First-principles data

Within DFT (r2SCAN), RbPd2P2 (space group I4/mmm) is found to have a ρ of 5.24 g/cm³, a formation energy ΔE_cp relative to the most competing phases of 76 meV per atom, an E_coh per atom of 3.65 eV atom⁻¹ and a DOS(E_F) of 0.43 per eV per atom.
PdAg (space group Fd-3m) was studied in DFT (r2SCAN), where its ρ equals 11.17 g/cm³, its formation energy ΔE_cp relative to the most competing phases equals -22 meV per atom, its E_coh per atom equals 3.56 eV atom⁻¹ and its DOS(E_F) equals 0.53 per eV per atom.
titanium difluoride (space group P4_2/mnm, no. 136) was studied in r2SCAN+U, where its largest atomic magnetic moment equals 1.39 Bohr magnetons, its magnetisation μ_0M equals 0.00 T and its magnetic energy difference ΔE = E_other − E_FM (lowest-energy other order) equals -3.2 meV per magnetic atom.
Within DFT-PBE, thortveitite-type In2Ge2O7 (space group C2/m) is found to have a magnetic moment of 0.00 μ_B/atom.
Within DFT (r2SCAN), PdRu2VTi2Sb3 (space group Imm2, no. 44) (nonmagnetic calculation) is found to have an incompressibility of 153 GPa.
Within hybrid DFT (HSE06), γ-trititanium pentoxide (space group C2/c, no. 15) is found to have a HSE06 band gap of 0.79 eV. Measurements on Ti3O5 (C2/m) find a band gap of 0.14 eV.
intermetallic Na4CuAuBi2 (space group C2/m, no. 12) was studied in hybrid DFT (HSE06), where its computed E_g^dir equals 0.87 eV.
Within DFT (r2SCAN), CsCl-type HgMn (space group Pm-3m, no. 221) is found to have a magnetic moment of 0.00 μ_B/atom.
the titanium vanadium oxide TiVO2 (space group R-3m, no. 166) was studied in DFT-PBE, where its largest atomic magnetic moment equals 1.63 Bohr magnetons, its magnetisation μ_0M equals 0.34 T and its absolute DOS spin polarization at E_F equals 59 %.
Within DFT (r2SCAN), Ba2LuNbO6 (space group C2/m) is found to have an E_form of -3.41 eV atom⁻¹.
the barium nickel phosphide BaNi5P3 (space group Cmcm, no. 63) was studied in DFT (r2SCAN), where its magnetic moment equals 0.00 μ_B/atom.
Within DFT (r2SCAN), Cs2BaCdF6 (space group Fm-3m) (no spin) is found to have a shear modulus of 15 GPa and a tensile modulus of 41 GPa.
Within r2SCAN+rVV10, the yttrium zirconium iodide YZrI6 (space group P-62m, no. 189) is found to have a magnetic moment of 0.00 μ_B/atom.
V2WO8 (space group C2) was studied in r2SCANh, where its computed band gap E_g equals 2.16 eV.
Within HSEsol, the potassium cadmium bromide KCdBr3 (space group Pnma, no. 62) is found to have a V/N of 29.4 Å3/atom.
Within DFT-PBE, Mo5P3S2 (space group P-6m2, no. 187) is found to have a magnetic moment of 0.00 μ_B/atom.
the lithium lutetium oxide Li3LuO3 (space group R-3c, no. 167) was studied in HSE06, on r2SCAN's cells, where its pressure coefficient of the HSE06 band gap equals 21.4 meV per GPa and its volume deformation potential a_V of the HSE06 bandgap equals -2.37 eV.
trivanadium heptoxide (space group P2_1/m, no. 11) was studied in r2SCAN+U (remark: the magnetic order is undecided), where its largest atomic magnetic moment equals 0.79 Bohr magnetons, its magnetisation μ_0M equals 0.08 T and its magnetic energy difference ΔE = E_other − E_FM (lowest-energy other order) equals 0.0 meV per magnetic atom.
tellurium trioxide (space group Cmcm, no. 63) was studied in r2SCAN+rVV10, where its incompressibility equals 67 GPa.
Within DFT-PBE, the lithium scandium iodide LiScI4 (space group C2, no. 5) is found to have a V/N of 68.2 Å3/atom.
the lithium thallium sulfide Li10Tl2S7 (space group R3m, no. 160) was studied in r2SCAN+rVV10, where its ρ equals 3.41 g/cm³, its formation energy ΔE_cp relative to the most competing phases equals 21 meV per atom and its E_coh per atom equals 3.48 eV atom⁻¹.
Within r2SCAN+rVV10, ThCl2F2 (space group C2/m, no. 12) is found to have a computed E_g^dir of 3.89 eV.
Co2SiO4 (space group I-42d) (kelvin: 600) was studied in PBEsol+DMFT at 600 K, where its percentage of magnetic-ion-derived states at the poorer edge of the DMFT gap E_g, reported as 0 if E_g is zero or set by a wide band equals 0.0 % and its site-averaged persistent magnetic moment μ_Co in DMFT equals 2.9 Bohr magnetons.
Within r2SCAN+rVV10, PtIBr (space group Pc, no. 7) is found to have an E_form of -0.19 eV atom⁻¹.